DFT results

With MS2, we obtain for CoAlO₃ (R3̄) (at p = 6 GPa) (remark: doubtful) a hole mass (harmonic mean over directions) of 3.781 m_e.

Calculations on cubic perovskite LaAlO₃ (-2% uniaxial deformation along [110]) with PET-OMAD-S (machine-learned potential) (remark: without LO-TO splitting) yield a top optical phonon of 688 cm-1.

With RPBE, we obtain for Sn3Ge5 (Pm) (-0.5% biaxial strain in the (001) plane) a volume of 29.5 Å³/atom.

With PBEsol, we obtain for ordered Mg₀.₅Cd₀.₅Te (P4/mmm) (-1.5% strain along the [001] axis, no transverse cell relaxation) (remark: without LO-TO splitting) a top optical phonon of 193 cm-1.

With SevenNet-l3i5 (machine-learned potential), we obtain for ZnTiCSe (R3m) a shear modulus (Hill average) of 16.05 GPa, a Young's modulus (Hill average) of 43.15 GPa, an elastic constant C11 of 71.87 GPa, an elastic constant C12 of 40.01 GPa, an elastic constant C13 of 30.14 GPa and an elastic constant C33 of 71.42 GPa.

Calculations on LaCeRu₂Sn₂ (P6̄m2) with PBEsol yield an energy of formation of -0.39 eV/atom.

With revPBE, we obtain for SnZnO₂ (P6̄m2) (at the lattice parameters of CuZnO₂) a theoretical band gap of 0.00 eV.

Calculations on MgCdPI (P3m1) (-0.5% biaxial strain in the (0001) plane) with r²SCAN+D3(BJ) yield an energy relative to the unstrained cell of 0.532 meV/atom and a mean in-plane stress, positive in tension of -0.537 GPa.

Calculations on TiO₂ (P4₂/nmc) with LDA yield a volume of 9.3 Å³/atom. Experimentally, TiO2 (P42/mnm) has a volume of 10.38 Å³/atom (diffraction).

With LDA, we obtain for Si₃C (P4̄m2) (ε_biax = +1.2% in the (001) plane) a density of states within about 0.2 eV of the Fermi level of 0.123 states/eV per atom and a mean in-plane stress, positive in tension of 2.493 GPa.

Calculations on AgIn (C2/m) (ε_biax = -3.6% in the (001) plane) with r2SCAN yield a volume of 20.0 Å³/atom.

With LDA, we obtain for ordered Hf₀.₂₅Zr₀.₅Ti₀.₂₅S₂ (P3m1) (remark: doubtful: it includes the strain energy of another functional's geometry) an energy of formation of -1.61 eV/atom.

With PBE, we obtain for CsRbTeI₆ (F4̄3m) (+1.5% uniaxial deformation along [001]) an energy relative to the unstrained cell of 0.238 meV/atom and a uniaxial stress, positive in tension of 0.116 GPa.

With LDA, we obtain for NaCl-type YBi a volume of 29.4 Å³/atom.

With EAM (force field), we obtain for Fe (Im3̄m) (ε_biax = -0.8% in the (001) plane) a volume of 11.6 Å³/atom. In experiments on unstrained Fe (Im-3m), the volume is 11.64 Å³/atom (10 K, diffraction).

Calculations on Zr3Co3C5 (P63/mmc) with PBE yield a lattice constant a of 3.279 Å and a lattice constant c of 26.46 Å.

With PET-OMat-S+D3(BJ) (machine-learned potential), we obtain for CdCl2-type NiCl2 (R-3m) (-3% biaxial strain in the (0001) plane, other dimensions held) (remark: without LO-TO splitting) a top optical phonon of 281 cm-1.

Calculations on PbVS₃ (P6₃/mmc) with LDA yield a net moment of 0.08 μB/atom.

Calculations on Mg3CdZn4O8 (Pm) (+2% uniaxial strain along [001], other dimensions held) with r²SCANh yield a theoretical band gap of 2.17 eV.

With r²SCAN+rVV10, we obtain for ordered Mo₀.₂₅W₀.₇₅S₂ (Imm2) (ε_biax = -2% in the (010) plane) a volume of 17.5 Å³/atom.

With LDA, we obtain for MgO (Fm3̄m) a Poisson's ratio (Hill average) of 0.187, a longitudinal speed of sound in a polycrystal of 9.778 km/s, a transverse speed of sound in a polycrystal of 6.066 km/s and an elastic Debye temperature of 956.7 K. Experimentally, MgO (Fm-3m) has a Poisson's ratio of 0.18 (295 K, Voigt-Reuss-Hill average of measured elastic constants), a longitudinal speed of sound of 9.32 km/s (293 K), a transverse speed of sound of 5.968 km/s (polycrystal, 99.95% dense, 295 K, ultrasonic interferometry) and a Debye temperature of 945 K (300 K, from elastic constants).

With BLYP, we obtain for rock-salt LaAs (Fm-3m) (-1.5% biaxial strain in the (110) plane) an energy relative to the unstrained cell of 5.425 meV/atom and a mean in-plane stress, positive in tension of -1.867 GPa.

Calculations on ordered PbZr₀.₅Hf₀.₅O₃ (R3m) with r2SCAN yield a mean electron mass of 0.37 m_e.

With WC, we obtain for ZrN (P6₃/mmc) (biaxially strained by -4.5% in the (0001) plane, cell otherwise fixed) a density of states within about 0.2 eV of the Fermi level of 0.278 states/eV per atom, an energy relative to the unstrained cell of 107.1 meV/atom and a mean in-plane stress, positive in tension of -34.97 GPa.